Simulation summary

Task: estimate the DFT (LDA) result for Ge₂SeTe in P2₁/m, monoclinic.
Answer: formation energy -0.15 eV/atom

Q: What does DFT-PBEsol give for PtPdSe₂S₂ in P2₁/c, monoclinic?
A: The elastic Debye temperature is 208.0 K.

Task: estimate the r2SCAN+rVV10 result for VMoN₂ in P3̄m1, trigonal.
Answer: density of states within about 0.4 eV of the Fermi level 0.437 states/eV per atom

As measured, undoped ZnSe0.5Te0.5 (alloy, F-43m) has a band gap of 2.3 eV.
Q: What does DFT-PBE give for an In dopant on a Zn site (next to 1 Se and 3 Te) in Zn₂SeTe in R3m, rhombohedral (1 in every 14 substituted)?
A: The calculated widest gap near the Fermi level is 0.426 eV and the calculated gap between filled and empty levels is 0.000 eV.

Q: What does DFT (LDA) give for a neutral S-on-W antisite defect (next to 3 S and 3 Se) in Nb₂W₂S₅Se₃ in P3m1, trigonal (supercell of 36 atoms) (remark: doubtful)?
A: The density of states within about 0.4 eV of the Fermi level is 0.470 states/eV per atom.

Q: What does DFT-PBE give for Al substituting for Zn (site 2 of 4) in MgZn2O3 in Cm (1 in 12)?
A: The lattice constant a is 10.84 Å, the lattice constant b is 3.274 Å, the lattice constant c is 9.199 Å, the mean distance from the doped site to its 4 nearest neighbours is 1.813 Å and the change in volume per atom is -0.087 %.

Task: estimate the PBE+D3 result for a sheet of CuSn₃O₄.
Answer: density of states within about 0.4 eV of the Fermi level 0.246 states/eV per atom

Q: What does DFT-PBEsol give for a (0 0 1)-oriented eta-AuSn₄ surface in Ccce, orthorhombic (13.0 Å slab)?
A: The surface energy is 0.61 J/m2.

In the lab, HfSiO4 (I41/amd) shows a volume of 10.73 Å³/atom (diffraction).
Q: What does DFT-PBEsol give for HfSiO4 in Cmmm?
A: The volume is 10.1 Å³/atom.

Task: estimate the DFT-r2SCAN result for Y₃InO₆ in Pc, monoclinic.
Answer: mean electron effective mass 0.46 m_e

Task: estimate the PBEsol+D3(BJ) result for a neutral Ga vacancy (next to 1 As and 3 P) in In3Ga2P2As3 in R3m (30-atom cell, from the pure elements) (remark: doubtful: it includes the strain energy of another functional's geometry).
Answer: formation energy 3.08 eV

Task: estimate the DFT-PBEsol result for the (11-20) surface of Cs2NaBr3 in P-3m1 (4.7 Å film).
Answer: surface energy 0.13 J/m2